compound; space group; theory; remark; volume per atom [Å³/atom]; lab value
Al1 As3 Ga3 P1; Pmm2; GFN1-xTB (tight binding); -; 23.1; -
As1 N1 O1; Cc; DFT (LDA); -; 14.2; -
S1 Sb4 Se7 Si1; R3m; DFT-PBEsol; -; 27.8; -
CoNi5Al9; R3; MEAM (force field); -; 14.0; -
Ag1 Ba1 Sn6; P4/mmm; PET-MAD-S 1.6 (machine-learned potential); -; 30.3; -
FeAg6Cu2; Fmmm; DFT-PBEsol; -; 15.0; -
Ag5 Sc1 Y4; P4/mmm; r²SCAN+rVV10; -; 22.7; -
Ba3 Ca1 F8 O6 W2; P1; DFT-PBEsol; -; 14.7; -
TaCo2Ni; R-3m; DFT-PBEsol; -; 11.6; -
Pt4 Rh1; R-3m; PET-OMAD-S (machine-learned potential); -; 14.7; -
Mg2 O8 V3; C2/m; PET-OMat-S (machine-learned potential); -; 11.0; -
Ba2 Mo1 O6 W1; Fm-3m; DFT-r2SCAN; -; 13.5; -
Ru2 V3; P4/mmm; DFT-r2SCAN; -; 13.3; -
Cd4 S4 Se1 Zn1; Imm2; r²SCAN+D3(BJ); -; 24.4; -
Ca4 O5 Zn1; I4; DFT-PBEsol; -; 12.8; -
N5 Ta1 Y4; I4; DFT-r2SCAN; -; 13.7; -
RbKTlFeO4; I-4; DFT-r2SCAN; not the ground state; 18.1; -
ordered Ti5Ta0.5Nb0.5; C2/m; DFT-r2SCAN; -; 17.5; -
AlB2-type yttrium diboride; P6/mmm; DFT-r2SCAN; -; 12.1; volume = 12.12 Å³/atom (diffraction)
Ag1 As2 Ba1 Cu1; P4/nmm; DFT-HSE06; -; 21.5; -
ordered Ga0.4Al0.6N; Imm2; DFT-r2SCAN; -; 10.8; -
Al2 Mg2 Se3 Te2; C2/m; rev-vdW-DF2; -; 25.7; -
F8 Fe1 Sb2; C2/m; r²SCAN+rVV10; -; 14.4; -
Nb4Mo2Si3Ge; Amm2; vdW-DF2; -; 16.6; -